Computed values

MnZrO3 (space group R3c), neutral He interstitial, 40-atom cell, from the pure elements
functional: DFT (r2SCAN)
energy of formation: 1.06 eV

Mn2Ag2AsS6 (space group C2/m, #12), (110)-oriented surface, 15.2-Å-thick slab
functional: hybrid DFT (HSE06)
remark: not the ground state; doubtful: it includes the strain energy of another functional's geometry
specific surface energy: 0.17 J m-2

W2PtPd3 (space group Pmm2, #25), (110)-oriented surface, 6.8-Å-thick slab
functional: hybrid DFT (HSE06)
mean density of states in a window of roughly ±0.2 eV centred on E_F: 0.535 states/eV per atom

NbGaF6 (space group R-3, #148)
functional: DD-PBE0
theoretical max. energy gap near E_F: 6.440 eV
theoretical HOMO-LUMO gap: 6.440 eV

BaCa2Mg (space group P4mm, #99), (110)-oriented surface, 5.8-Å-thick slab
functional: PET-OMat-S (machine-learned potential)
specific surface energy: 0.35 J m-2

Cs2OsCl6 (caesium hexachloroosmate(IV)) (space group Fm-3m, #225), (111)-oriented surface, 11.7-Å-thick slab
functional: DFT (r2SCAN)
magnetization M: 0.22 Bohr magnetons per atom

Mg2ZnS2Se (space group Cmc2_1, #36)
functional: hybrid DFT (HSE06)
theoretical minimum vertical band gap: 3.780 eV

Hf4NbS10 (space group C2/m, #12), phosphorus replacing sulfur (site 3 of 5), 1 of 30 replaced
functional: rVV10
substitution energy E_sub: 1.66 eV

zinc-blende InSb (space group F-43m)
functional: hybrid DFT (HSE06)
theoretical max. energy gap near E_F: 0.427 eV
theoretical HOMO-LUMO gap: 0.427 eV
experimental value: band gap 0.17 eV (ZnS type, 298 K)

InNbO4 (indium orthoniobate) (space group P2/c, #13), bismuth replacing indium, 1 of 4 replaced
functional: DFT (r2SCAN)
substitution energy E_sub: 1.69 eV

Sn5Ge8C (space group Cm, #8), neutral vacant germanium site (site 7 of 8), 42-atom host supercell
functional: DFT (PBEsol)
mean density of states in a window of roughly ±0.4 eV centred on E_F: 0.238 states/eV per atom

Zr3SnO8 (space group P-43m)
functional: MACE-MPA-0 (machine-learned potential)
polycrystalline P-wave velocity: 6.743 km s⁻¹
transverse elastic wave velocity in the polycrystal: 2.700 km s⁻¹
elastic-constant Debye temperature T_D: 401.2 K

Ti2CuAl4 (space group R3m), (11-20) surface, 4.2 Å film
functional: DFT (r2SCAN)
remark: doubtful: the cells may differ in a second way, such as a distortion that only some of them made, so their differences needn't come from the stated change
mean density of states in a window of roughly ±0.2 eV centred on E_F: 0.915 states/eV per atom

Sn2PSe2 (space group C2/m, #12)
functional: rev-vdW-DF2
a-axis lattice constant: 6.776 Å
b-axis length: 3.912 Å
cell length c: 9.531 Å
calculated density: 5.769 g/cm^3
mean NN distance: 2.755 Å
mean separation ⟨d⟩ between phosphorus and its 6 closest neighbors: 2.783 Å

Ti2VMo2, (0001) film, about 14 Å thick (on the ordered crystal's own axes)
functional: DFT (PBEsol)
WF: 3.60 eV

RhGe4 (space group P3121), Al substituting for Ge (site 1 of 3), 1 in 24
functional: hybrid DFT (HSE06)
mean density of states in a window of roughly ±0.4 eV centred on E_F: 0.196 states/eV per atom

YZrZn2 (space group P4/mmm, #123), (110)-oriented surface, 7.2-Å-thick slab
functional: HISS
WF: 3.76 eV

WAs2 (space group C2/m)
functional: MS2
mean density of states in a window of roughly ±0.4 eV centred on E_F: 0.397 states/eV per atom

CoRu8 (space group C2/m, #12)
functional: DFT (PBEsol)
volume per atom: 13.0 Å3/atom

Y4AlS3 (space group Cmmm, #65), indium replacing aluminum, 1 of 4 replaced
functional: hybrid DFT (HSE06)
substitution energy E_sub: 0.01 eV

HgSb2SeSCl2 (space group Cm, #8)
functional: DFT (PBEsol)
remark: doubtful
m_h* (harmonic average over directions): 0.313 m_e

YbZnSn (space group P6_3mc, #186)
functional: DFT (r2SCAN)
a-axis lattice constant: 4.625 Å
cell length c: 7.371 Å
calculated density: 8.688 g/cm^3
mean NN distance: 2.834 Å
minimum distance between any two atoms: 2.747 Å
experimental value: a = 4.647, c = 7.477 Å (X-ray diffraction)

Zr2CuP (space group Amm2, #38), silver replacing copper, 1 of 7 replaced
functional: DFT (r2SCAN)
mean density of states in a window of roughly ±0.4 eV centred on E_F: 0.573 states/eV per atom

NbMo2Al8 (space group C2/m, #12)
functional: hybrid DFT (HSE06)
mean density of states in a window of roughly ±0.4 eV centred on E_F: 0.290 states/eV per atom

Mg2Cr2O7 (space group C2/m), (110) surface, 14.8 Å film
functional: HSEsol
maximum site-projected spin moment: 1.602 μ_B

Al5As2Sb3 (space group R3m, #160), neutral arsenic-on-antimony antisite (site 2 of 3), 40-atom host supercell
functional: evGW0@r2SCAN
theoretical max. energy gap near E_F: 1.403 eV
theoretical HOMO-LUMO gap: 1.403 eV

SrS2O6 (strontium dithionate), chlorine replacing sulfur in a sheet, doped with 12.5% chlorine
functional: DFT (r2SCAN)
theoretical HOMO-LUMO gap: 1.631 eV

GaAlPAs (space group P3m1, #156)
functional: TASK
theoretical band gap E_g: 2.09 eV

BaMgAu2Zn2 (space group P-3m1)
functional: DFT (PBEsol)
K_0: 63 GPa

CdI2 (cadmium diiodide) (space group P-3m1, #164), nanosheet, thickness of 2 layers
functional: HSE06+D3
E_vac − E_CBM: 3.62 eV

Y4Ni2Ru2Ga (space group Cm, #8)
functional: hybrid DFT (HSE06)
remark: doubtful: it includes the strain energy of another functional's geometry
heat of formation: -0.51 eV/atom

Ba2GeO4 (dibarium germanate) (space group I4/mmm, #139), (001)-oriented surface, 19.4-Å-thick slab
functional: WC
IP: 2.61 eV